Calculated properties

Q: What does PBEsol give for K2ZnSiS4 in I-4?
A: The θD^el is 266.9 K.

Q: What does SevenNet-l3i5 (machine-learned potential) give for hexagonal La₃Al₄Ge₂ in P6̄2m?
A: The lowest optical-branch frequency at the BZ center (negative for an imaginary mode) is 65.57 cm^-1.

Q: What does r²SCAN give for Pt2CuAl2 in P3m1?
A: The mean density of states in a window of roughly ±0.2 eV centred on EF is 0.442 states/eV per atom, the polarization-averaged intraband plasma energy is 6.284 eV, the free-carrier plasma energy in the ab plane is 6.992 eV, the Drude plasma energy ħω_p along the c axis is 4.549 eV, the direction-averaged ρλ is 9.842 10⁻¹⁶ Ω m² and the resistivity–mean free path product in the basal plane is 8.298 10⁻¹⁶ Ω m².

Q: What does r²SCAN give for In2CuGa3O6 in C2/m (+1.5% biaxial strain in the (001) plane)?
A: The mean density of states in a window of roughly ±0.4 eV centred on EF is 0.203 states/eV per atom, the strain energy is 5.179 meV atom⁻¹ and the mean biaxial stress (tension positive) is 4.458 GPa.

Q: What does HSE06 give for trigonal AgAlS₂ (silver aluminum disulfide) in P3m1 ((101̄0) biaxial strain, ε = -1%)?
A: The lattice constant c is 6.789 Å, the mass density is 4.546 g/cm^3, the mean nearest-neighbour distance is 2.397 Å, the d_min(S–first shell) is 2.366 Å, the longest S bond length in the first coordination shell is 2.715 Å and the εzz (z normal to the (101̄0) plane) is 0.813 %.
In experiments on unstrained AgAlS2 (chalcopyrite, I-42d), the density is 3.94 g/cm³. In experiments on unstrained AgAlS2 (P3m1), a = 3.5, c = 6.84 Å (diffraction).

Task: estimate the HISS result for tetragonal CaAgCuSi₂ in I4̄m2 (pressurized to 1.5 GPa).
Answer: lowest optical-branch frequency at the BZ center (negative for an imaginary mode) 112.5 cm^-1

Task: estimate the SevenNet-0 (machine-learned potential) result for tetragonal TiTaNb₂Ge₂ in P4mm.
Answer: mean atomic volume 17.2 Å³ per atom

Task: estimate the r²SCAN result for tetragonal Ta₂W in P4/nmm (remark: without LO-TO splitting).
Answer: ω_max(Γ) 196 cm^-1

Task: estimate the r²SCAN result for MgCd3Pb2O8 in R-3m (on the lattice of MgCd3Sn2O8).
Answer: mean nearest-neighbour distance 2.095 Å and avg. NN distance at the Pb site (4 neighbors) 2.060 Å

Task: estimate the r²SCAN result for hexagonal MgRh₅ in P6̄2m (+2% equibiaxial strain in (0001), other strain components zero).
Answer: mean density of states in a window of roughly ±0.2 eV centred on EF 1.244 states/eV per atom, strain energy 16.14 meV atom⁻¹ and mean biaxial stress (tension positive) 8.479 GPa

Task: estimate the PBEsol result for tetragonal CaZn₂Ag₂ in I4/mmm.
Answer: formation energy from the elements -0.20 eV per atom

Q: What does PBEsol give for tetragonal Sr₂Pt₂GaGe in P4mm?
A: The lowest optical-branch frequency at the BZ center (negative for an imaginary mode) is 23.68 cm^-1.

Q: What does Stillinger-Weber (force field) give for trigonal HgZn₅Se₆ in P3m1?
A: The modulus of rigidity (Hill average) is 25.70 GPa, the polycrystalline Young's modulus (Hill) is 67.71 GPa, the elastic stiffness c11 is 102.5 GPa, the elastic stiffness c12 is 46.62 GPa, the elastic stiffness c13 is 40.68 GPa and the elastic stiffness c33 is 95.80 GPa.

Task: estimate the LDA result for monoclinic ordered Sc₀.₃₇₅In₀.₃₇₅Al₀.₁₂₅Ga₀.₁₂₅N in P2/m (remark: doubtful: it includes the strain energy of another functional's geometry).
Answer: formation energy referenced to the P2/m phases of Sc₃In₃Ga₂N₈ and Sc₃In₃Al₂N₈ 0.339 meV atom⁻¹

Q: What does vdW-DF-C09 give for TiV2Ru in F-43m?
A: The mean atomic volume is 13.6 Å³ per atom.

Task: estimate the r²SCAN result for tetragonal YScHf in I4mm.
Answer: mean atomic volume 26.2 Å³ per atom